Simulation summary

Formula	Space group	Theory	Volume [Å³ per atom]	experiment
tetragonal IrCu4Zn5	P4/mmm	r2SCAN	12.7	-
monoclinic Tl2CeAg2Se4	C2/m	r2SCAN+rVV10	26.3	-
Gd	Fm-3m	r2SCAN	34.8	Gd (P63/mmc): volume 33.10 Å³/atom (diffraction)
hexagonal ScSe (scandium monoselenide)	P63/mmc	r2SCAN	20.4	ScSe (Fm-3m): volume 20.09 Å³/atom (diffraction)
monoclinic K2LiNbO4	C2/m	r2SCAN	16.8	-
orthorhombic Y2MgIr2	Immm	r2SCAN	20.9	-
orthorhombic NaAuThSe3	Cmcm	r2SCAN+rVV10	25.7	-
rhombohedral ZrHTeCl	R3m	r2SCAN+rVV10	20.1	-
monoclinic K2NaIn3Cl6	C2/m	r2SCAN+rVV10	28.9	-
tetragonal RbCdIn6	P4/mmm	r2SCAN	29.8	-
monoclinic RbK5I6	C2/m	r2SCAN+rVV10	43.9	-
rhombohedral Mg3Rh4Al	R-3m	r2SCAN	14.3	-